Simulation summary

## Co1 F7 Rb1 Ti1 in Cmcm, #63
PBE+U results
a: 6.359 angstrom
b: 10.78 angstrom
cell parameter along the c axis: 8.112 angstrom

## L10 AuCu in P4/mmm, -2% biaxial strain in the (001) plane
GGA-PBE results
mass per unit volume: 14.53 g/cc
avg. NN distance r$_{NN}$: 2.727 angstrom
minimum first-shell distance around Cu: 2.727 angstrom
experiment: unstrained AuCu (tetra-auricupride, P4/mmm): density = 15.03 g/cm³

## Te2 W1 in R3m, #160
rev-vdW-DF2 results
incompressibility: 40 GPa

## orthorhombic tridymite (SiO2) in C2221, +4.5% uniaxial strain along [010], other dimensions held
r²SCAN results
CBM effective mass: 0.56 mₑ
experiment: SiO2 (amorphous): electron mass = 0.5 m_e (film, tunnelling effective mass, thermally grown thin oxide, Fowler-Nordheim tunnelling)

## ordered In$_{0.5}$Ga$_{0.5}$Bi in P3m1, #156
SevenNet-l3i5 (machine-learned potential) results
E$_f$: 0.0 eV per atom

## ordered Hf$_{0.5}$Ti$_{0.5}$O$_2$ in Pc, #7
mBJ results
remark: doubtful
harmonic mean of the directional hole effective masses: 3.175 mₑ

## delta′-Ti2N in I41/amd, -0.5% biaxial strain in the (100) plane
GGA-PBE results
computed electronic band gap: 0.0 eV

## H1 V2 in C222, #21, biaxially strained by -0.8% in the (100) plane
r²SCAN results
average DOS within approximately ±0.2 eV of the Fermi level: 0.629 states/eV per atom
mean magnitude of the group velocity on the Fermi surface: 3.486 10⁵ m/s
E$_{strain}$: 1.354 meV/atom
mean in-plane stress σ$_∥$ (positive = tensile): -2.908 GPa

## Si2N2O in Cmc21, -4.5% biaxial strain in the (001) plane
GGA-PBEsol results
maximum distance from O to its first-shell neighbors: 1.622 angstrom
(001) out-of-plane strain: 0.606 %

## Ga1 O3 Sc1 in R$\bar{3}$, #148
LDA results
Hill shear modulus: 87.16 GPa
Young's modulus (Voigt–Reuss–Hill average): 230.7 GPa
elastic stiffness coefficient c$_{11}$: 364.3 GPa
elastic stiffness coefficient c$_{12}$: 190.3 GPa
elastic stiffness coefficient c$_{13}$: 139.4 GPa

## S1 Se1 Sn1 in P2/m, #10, uniaxial strain ∥ [001]: +2%
PBE+D3(BJ) results
E$_{strain}$: 2.850 meV/atom
stress along the uniaxial loading direction (positive for tension): 1.903 GPa

## gamma-WO$_3$
GGA-PBEsol results
computed electronic band gap: 1.1 eV
experiment: band gap = 2.8 eV (approximate)

## B-Ta2O5 in C2/c
MACE-MPA-0 (machine-learned potential) results
cell volume per atom: 12 Å^3/atom
experiment: Ta2O5 (Pmmm): volume = 12.73 Å³/atom (diffraction)

## Fe3CoPt3Ni5 in Pmm2, +3% biaxial strain in the (001) plane
GGA-PBEsol results
net magnetization: 1.2 μB per atom

## Ca1 O2 Zn1 in R$\bar{3}$m, #166
GGA-PBEsol results
v$_L$ (polycrystal): 6.322 km/s
transverse sound velocity v$_t$ of the polycrystalline aggregate: 2.864 km/s
elastic-constant Debye temperature T$_D$: 426.9 K

## Bi2Sb2SeTe5, sheet, +0.75% uniaxial strain along a shortest lattice vector
GGA-PBEsol results
lateral strain ε$_{lat}$ (in-plane): -0.199 %